When tetragonal SnO₂ (I4/m) (on the lattice of PbO2) is calculated with DSH, the theoretical minimum vertical band gap is 4.156 eV. In the lab, SnO2 (P42/mnm) shows a band gap of 3.6 eV (n-type). When hexagonal BBr₃ (P6₃/m) (at 2 GPa) is calculated with DD-PBE0, the theoretical minimum vertical band gap is 6.266 eV. We ran DFT-HSE06 on zincblende MgSe (+3% biaxial strain in the (001) plane, other dimensions held) and found that its theoretical minimum vertical band gap is 3.293 eV. Experimentally, unstrained MgSe (zinc blende, F-43m) has a band gap of 4.05 eV (300 K). When trigonal ZnGeS₂ (P3m1) (on the lattice of ZnGeSe2) is calculated with DFT-HSE06, the theoretical minimum vertical band gap is 2.375 eV. When hexagonal Ca₃BAsO₃ (P6₃/mmc) is calculated with DFT-r2SCAN, the theoretical minimum vertical band gap is 2.853 eV. We ran DD-r2SCANH+SOC on tetragonal ordered Mg₀.₄Cd₀.₆Te (I4̄m2) and found that its theoretical minimum vertical band gap is 2.335 eV. When Mg0.4Cd0.6Te (alloy, F-43m) is measured, the band gap is 2.35 eV (film, 5 K). We ran r2SCAN+D4 on In2S3 (R-3c) (+1% biaxial strain in the (10-10) plane, other dimensions held) and found that its theoretical minimum vertical band gap is 1.135 eV. As measured, unstrained In2S3 (β, I41/amd) has a smallest direct gap of 2.03 eV (300 K, optical). When orthorhombic Ba₂SrO₃ (Immm) (+3% uniaxial strain along [010]) is calculated with DFT-HSE06, the theoretical minimum vertical band gap is 3.798 eV. We ran WC on trigonal ordered In₀.₂₅Al₀.₇₅N (P3m1) (+2.4% biaxial strain in the (0001) plane, other dimensions held) and found that its theoretical minimum vertical band gap is 1.471 eV. When YSc2InN4 (P4mm) is calculated with PBE0, the theoretical minimum vertical band gap is 2.184 eV. When tetragonal Cs₂TlVSe₄ (I4̄2m) (-2.25% uniaxial strain along [110]) is calculated with DFT (LDA), the theoretical minimum vertical band gap is 1.593 eV. We ran HSEsol on tetragonal Tl₂CaF₄ (I4/mmm) and found that its theoretical minimum vertical band gap is 4.957 eV and its directionally averaged hole effective mass (harmonic mean) is 1.566 m₀. When cubic KTaO₃ (Pm3̄m) (-2% uniaxial strain along [111]) is calculated with rev-vdW-DF2, the theoretical minimum vertical band gap is 2.815 eV. As measured, unstrained KTaO3 (Pm-3m) has a smallest direct gap of 4.35 eV (single crystal, spectroscopic ellipsometry). We ran DFT-PBEsol on MgZn5S3Se3 (P3m1) and found that its theoretical minimum vertical band gap is 1.607 eV. When tetragonal Mg₂CdZn₂Se₅ (I4̄m2) is calculated with DFT-HSE06, the theoretical minimum vertical band gap is 2.465 eV. When cubic K₂NaBi (F4̄3m) (on the lattice of K2NaSb) is calculated with DFT-HSE06, the theoretical minimum vertical band gap is 0.705 eV. We ran r2SCAN0+SOC on orthorhombic NaTl₃Br₄ (Cmmm) (+3% uniaxial strain along [010], other dimensions held) and found that its theoretical minimum vertical band gap is 3.409 eV. We ran DFT-HSE06 on CdZn4S3Te2 (R3m) (+0.75% biaxial strain in the (11-20) plane) and found that its theoretical minimum vertical band gap is 1.190 eV, its E_strain is 0.909 meV atom⁻¹ and its average of the two in-plane principal stresses (tension taken as positive) is 0.787 GPa. When cubic AlN (F4̄3m) (+0.75% uniaxial strain along [111]) is calculated with DFT-r2SCAN, the theoretical minimum vertical band gap is 4.821 eV. Experimentally, AlN (F-43m) has a smallest direct gap of 5.93 eV (film, spectroscopic ellipsometry). We ran mBEEF on CN (Pnnm) (-3% biaxial strain in the (010) plane) and found that its theoretical minimum vertical band gap is 5.475 eV. When rhombohedral Li₃AgCl₄ (R3m) is calculated with DFT-HSE06, the theoretical minimum vertical band gap is 4.183 eV. When trigonal RbAg₃Se₂ (P3̄m1) (on the lattice of CsAg3Se2) is calculated with DFT-r2SCAN, the theoretical minimum vertical band gap is 2.381 eV. We ran DFT-HSE06 on tetragonal SrMg₂Hf₂O₇ (I4/mmm) and found that its theoretical minimum vertical band gap is 5.831 eV. We ran DD-r2SCANH on triclinic H₂InBr₅ (P1) (on the lattice of H2GaBr5) and found that its theoretical minimum vertical band gap is 5.362 eV.